{"compound": "V₆PdPt", "space_group": "Pm3̄", "method": "MACE-MPA-0 (machine-learned potential)", "bulk modulus [GPa]": 178}
{"compound": "CoCu", "space_group": "R-3m", "system": "at 10 GPa", "method": "r2SCAN", "density of states within about 0.2 eV of the Fermi level [states/eV per atom]": 0.528, "mean Fermi velocity [10⁵ m/s]": 5.323, "spin polarisation near the Fermi level [%]": -49.44, "largest spin moment on one atom [μB]": 1.829, "enthalpy relative to the P-3m1 structure [meV/atom]": 72.72}
{"compound": "TiS (titanium monosulfide)", "space_group": "P6̄m2", "system": "+0.8% (112̄0) biaxial strain", "method": "r2SCAN+rVV10", "theoretical band gap [eV]": 0.0}
{"compound": "CaIrO3", "space_group": "P6322", "method": "LDA", "volume [Å³ per atom]": 13, "lab value": "CaIrO3 (Cmcm): volume = 11.34 Å³/atom (298 K, diffraction)"}
{"compound": "CS2", "space_group": "P42/mnm", "system": "at 6 GPa", "method": "LDA", "remark": "without LO-TO splitting", "highest zone-center phonon [cm⁻¹]": 1533, "lab value": "CS2 (Cmce) at ambient pressure: highest zone-centre phonon = 1530 cm⁻¹ (ATR infrared)"}
{"compound": "Rh₂CoAl₃", "space_group": "Cmmm", "method": "PBEsol", "volume [Å³ per atom]": 13}
{"compound": "GeH4", "space_group": "I-43m", "system": "at 1 GPa", "method": "mBEEF", "remark": "doubtful", "hole mass (harmonic mean over directions) [m_e]": 1.063}
{"compound": "Ag7Al", "space_group": "I4/mmm", "method": "GFN1-xTB (tight binding)", "volume [Å³ per atom]": 19}